DFT results

| compound | symmetry | case | experiment | theory | result |
|---|---|---|---|---|---|
| MgAl2Se4 | P-42m | - | - | HISS | calculated direct band gap 3.659 eV |
| monoclinic AgHg2TlSe2S2 | Cm, monoclinic | - | - | HISS | calculated direct band gap 0.366 eV; hole eff. mass (directional harmonic avg.) 0.187 m0 |
| Mg2TiO4 | P-3m1 | - | - | r²SCAN | calculated direct band gap 4.999 eV |
| triclinic TeSe3O | P1, triclinic | (010) plane strained biaxially by +1% | - | HSE | calculated direct band gap 2.284 eV |
| coesite (SiO2) | C2/c, monoclinic | (100) plane strained biaxially by -1.2% | unstrained SiO2 (P42/mnm): optical gap = 8.75 eV (single crystal, 290 K, optical absorption threshold) | r2SCAN+D3(BJ) | calculated direct band gap 6.865 eV |
| triclinic Cs3AuF6 | P-1, triclinic | external pressure of 4 GPa | - | DFT-LDA | calculated direct band gap 1.151 eV |
| Li2SnF6 | P-31m | on the lattice of Li2PbF6 | - | optB88-vdW | calculated direct band gap 4.830 eV |
| hexagonal Sr2Zn2Sb2O | P6_3/mmc, hexagonal | - | - | mTASK | calculated direct band gap 1.852 eV |
| tetragonal KAgSe | P4/nmm, tetragonal | - | - | GGA-PBEsol | calculated direct band gap 0.385 eV |
| CdAlGaSe3Te | P1 | -1.5% biaxial strain in the (100) plane | - | SOGGA11-X | calculated direct band gap 4.201 eV |
| HfZrSn2S8 | C2/m | - | - | HSE | calculated direct band gap 1.205 eV |
| cubic KAu | Fm-3m, cubic | - | - | HSE | calculated direct band gap 2.821 eV |
| In2ZrF6 | P-3m1 | -2.4% biaxial strain in the (0001) plane | - | rVV10 | calculated direct band gap 3.674 eV |
| trigonal InGaBP3 | P3m1, trigonal | [0001] axis strained by -3%, remaining dimensions unchanged | - | HSE | calculated direct band gap 0.866 eV |
| CaNb2O6 | C2/m | -0.5% biaxial strain in the (001) plane | - | HSEsol | calculated direct band gap 5.343 eV; E_strain 0.492 meV per atom; average in-plane stress (tensile positive) -1.186 GPa |
| K2Li2SeTe | P4mm | +2.4% uniaxial strain along [110] | - | HISS | calculated direct band gap 3.586 eV; E_strain 1.900 meV per atom; σ (uniaxial, tension positive) 0.918 GPa |
| rhombohedral ordered MgS0.2Se0.2Te0.6 | R3m, rhombohedral | uniaxial strain ε = -1.6% along [0001] | - | GW (G₀W₀@PBEsol) | calculated direct band gap 2.897 eV |
| rhombohedral ordered Mg0.4Cd0.2Zn0.4Se | R3m, rhombohedral | - | - | HSE | calculated direct band gap 2.275 eV |
| Hg2Zn2STe3 | Pm | - | - | HSEsol | calculated direct band gap 0.174 eV |
| cubic Pb2AlTaO6 | Fm-3m, cubic | - | - | DD-RSH-CAM | calculated direct band gap 4.164 eV |
| 8H-SiC | P6_3mc, hexagonal | uniaxial strain ε = -1.5% along [1-100] | unstrained SiC (cubic, F-43m): smallest direct gap = 6.0 eV (300 K) | GGA-PBEsol | calculated direct band gap 2.708 eV |
| orthorhombic Al3PAsSb | C222, orthorhombic | uniaxial strain ε = -2% along [010] | - | HSE | calculated direct band gap 1.801 eV |
| trigonal MgPb2Se3 | P-3m1, trigonal | +2.4% biaxial (0001) strain at constant perpendicular cell length | - | GGA-PBEsol | calculated direct band gap 0.448 eV |
| monoclinic CaPb2SnTe4 | P2/m, monoclinic | uniaxial strain ε = -1.2% along [001] | - | r²SCAN | calculated direct band gap 0.770 eV |